Q: What does DD-PBE0 give for C12H10Cl2HgN2O4 (P-1) (at 0.5 GPa)?
A: The computed band gap is 4.79 eV.

Q: What does DFT-PBEsol give for Tl₄CuAg₃Te₈ (P-4)?
A: The enthalpy of formation is -0.06 eV atom⁻¹.

Task: estimate the DFT (r2SCAN) result for IrCoW₂ (Pmma) ((010)-plane biaxial strain: -0.75%).
Answer: lattice parameter along the a axis 4.361 Å, cell parameter along the b axis 10.84 Å, unit-cell parameter c 4.690 Å, density ρ 18.53 g/cm³, mean nearest-neighbour (NN) spacing 2.632 Å and d_min(Co–first shell) 2.594 Å

Task: estimate the MS0 result for Ir₆CrW (P4/mmm) (remark: doubtful: it includes the strain energy of another functional's geometry).
Answer: enthalpy of formation -0.29 eV atom⁻¹

Task: estimate the DFT (r2SCAN) result for AlCo₂Ta₂ (P4/mbm) ((001)-plane biaxial strain: +1.5%).
Answer: volume 14.4 Å3/atom

Task: estimate the HSE12 result for HgK₂GeSe₄ (I-42m) (remark: doubtful).
Answer: reciprocal of the direction-averaged inverse hole effective mass 1.091 m₀

Q: What does rev-vdW-DF2 give for a sheet of Pb₂SeTe?
A: The reciprocal of the direction-averaged inverse hole effective mass is 0.138 m₀.

Q: What does DFT (r2SCAN) give for Sc₅S₆ (C2/m)?
A: The electronic DOS in a window of about ±0.4 eV centered on the Fermi energy is 0.408 states/eV per atom.

Task: estimate the DFT (r2SCAN) result for PtPd4Zn5 (P4/mmm).
Answer: electronic DOS in a window of about ±0.2 eV centered on the Fermi energy 0.308 states/eV per atom

Task: estimate the Tersoff (force field) result for diamond-cubic Ge.
Answer: volume 22.6 Å3/atom
As measured, Ge (Fd-3m) has a volume of 22.64 Å³/atom (298 K, diffraction).

Q: What does DFT (r2SCAN) give for HfSi₄C₄Sn (Cm) ((001)-plane biaxial strain: +3%)?
A: The lattice parameter along the a axis is 10.56 Å, the cell parameter along the b axis is 3.252 Å, the unit-cell parameter c is 8.398 Å, the density ρ is 5.267 g/cm³, the mean nearest-neighbour (NN) spacing is 1.957 Å and the d_min(Si–first shell) is 1.867 Å.

Q: What does DFT (r2SCAN) give for SnReTeS₂Se (Cm) ((010)-plane biaxial strain: +1.5%)?
A: The lattice parameter along the a axis is 12.67 Å, the cell parameter along the b axis is 7.033 Å, the unit-cell parameter c is 9.272 Å, the density ρ is 6.256 g/cm³, the mean nearest-neighbour (NN) spacing is 2.487 Å and the d_min(S–first shell) is 2.335 Å.

Task: estimate the PBE0 result for InGa2AlP4 (P-42m).
Answer: computed band gap 2.88 eV

Q: What does PET-OMat-S (machine-learned potential) give for Pt₂B (Pnnm) (under 16 GPa)?
A: The volume is 12.5 Å3/atom.

Q: What does hybrid DFT (HSE06) give for In₂CdO₄ (P-42m)?
A: The computed band gap is 2.17 eV.

Q: What does MS2 give for Sn₉Si₇ (P3m1) ((0001)-plane biaxial strain: -1.5%)?
A: The computed band gap is 0.00 eV.

Task: estimate the PBEsol+DMFT result for L12 TaCo3 (Pm-3m) (+0.75% shear strain between [001] and [110]).
Answer: maximum PM-phase persistent d-shell moment 0.215 Bohr magnetons, max. d-shell μ_inst 1.439 Bohr magnetons and quasiparticle mass enhancement 1.484

Q: What does DFT-PBEsol give for Ni₃Si (Fm-3m)?
A: The volume is 10.5 Å3/atom.

Task: estimate the MACE-MPA-0 (machine-learned potential) result for In₂PSb (P-4m2).
Answer: arithmetic mean of the Voigt and Reuss shear moduli 11.79 GPa, modulus of elasticity (Hill average) 32.89 GPa, elastic modulus C11 70.06 GPa, elastic modulus C12 53.96 GPa, elastic modulus C13 42.12 GPa and elastic modulus C33 60.10 GPa

Q: What does PET-OMAD-S (machine-learned potential) give for Sn₂Ga₅ (C2/m)?
A: The volume is 20.5 Å3/atom.

Task: estimate the SevenNet-0+D3(BJ) (machine-learned potential) result for B₂S₂O₉ (C2) ((001)-plane biaxial strain: +1.5%).
Answer: strain energy 2.177 meV atom⁻¹ and average in-plane normal stress (+ tensile, − compressive) 2.091 GPa

Q: What does PET-MAD-S 1.6 (machine-learned potential) give for V5PtC2 (Immm) (remark: without LO-TO splitting)?
A: The highest-frequency Γ mode without LO–TO splitting is 654 cm-1.

Q: What does MACE-MPA-0+D3(BJ) (machine-learned potential) give for SiH4 (I-43m) (-2.4% biaxial strain in the (111) plane)?
A: The volume is 12.1 Å3/atom.

Q: What does LC-ωPBE give for Ba₂P₂O₇ (C2/m)?
A: The computed band gap is 12.00 eV.

Q: What does DFT-PBEsol give for Ba2Au6In (Fm-3m)?
A: The volume is 24.6 Å3/atom.

Q: What does MACE-MPA-0 (machine-learned potential) give for Ta₂Ru₂C₃ (C2/m) (lattice fixed to that of Cr₂Ta₂C₃)?
A: The arithmetic mean of the Voigt and Reuss shear moduli is 145.3 GPa, the modulus of elasticity (Hill average) is 394.9 GPa, the Voigt-Reuss-Hill Poisson ratio ν_VRH is 0.359, the aggregate compressional wave velocity VP is 7.005 km/s, the polycrystalline shear wave velocity is 3.285 km/s and the θD from the mean sound velocity is 501.6 K.

Task: estimate the PBE0 result for NbAs2 (C2/m) (remark: doubtful).
Answer: computed direct gap Eg,dir 0.746 eV

Task: estimate the EAM (force field) result for W3Cu2Al4 (C2/m) (remark: without LO-TO splitting).
Answer: highest-frequency Γ mode without LO–TO splitting 287 cm-1

Task: estimate the PET-OMat-S (machine-learned potential) result for AlBaBr₆ (Fm-3m) (under 1.5 GPa).
Answer: volume 43.5 Å3/atom

Task: estimate the DFT (r2SCAN) result for SnNa₂MgTe₄ (I-4) (remark: doubtful: it relaxed to a cell whose proportions differ from the given one's by over 8%; without LO-TO splitting).
Answer: highest-frequency Γ mode without LO–TO splitting 260 cm-1

Task: estimate the CHGNet 0.3.0+D3(BJ) (machine-learned potential) result for SnK₂As₂ (Ibam) ([010] axis strained uniaxially by +0.8%).
Answer: strain energy 0.092 meV atom⁻¹ and longitudinal stress in uniaxial tension (+) or compression (−) 0.099 GPa

Q: What does TM give for GaAlNa₂SSe₃ (P1) (lattice fixed to that of Cu₂AlGaSSe₃)?
A: The computed direct gap Eg,dir is 2.748 eV.